According to r2SCAN meta-GGA, Cm<sub>3</sub>CdO<sub>4</sub> (R-3m, rhombohedral) has an atomic volume of 15 A^3/atom. According to DFT (PBEsol), LaTaO4 (Pbca) has an atomic volume of 14 A^3/atom. When LaTaO4 (Pbca) is measured, the volume is 13.66 Å³/atom (diffraction). According to PET-OMat-S+D3(BJ) (machine-learned potential), carbon disulfide (Cmce, orthorhombic) (2 GPa) has an atomic volume of 21 A^3/atom. According to DFT (PBEsol), Sr<sub>2</sub>CuPd<sub>3</sub>P<sub>4</sub> (P-4m2, tetragonal) has an atomic volume of 17 A^3/atom. According to MACE-MPA-0 (machine-learned potential), Ga<sub>2</sub>AlB<sub>2</sub>As<sub>5</sub> (Cm, monoclinic) (biaxial ε<sub>∥</sub> = -1%, (010) plane) has an atomic volume of 19 A^3/atom. According to PET-OMat-S+D3(BJ) (machine-learned potential), TaNb<sub>2</sub>BiO<sub>10</sub> (Cm, monoclinic) (8 GPa) has an atomic volume of 13 A^3/atom. At the r2SCAN meta-GGA level, Ba<sub>2</sub>Pt<sub>2</sub>Pd<sub>2</sub>Sb<sub>3</sub> (I-4m2, tetragonal) shows an atomic volume of 26 A^3/atom. According to BLYP, hcp copper has an atomic volume of 12 A^3/atom. In the lab, Cu (Fm-3m) shows a volume of 11.49 Å³/atom (180 K, diffraction).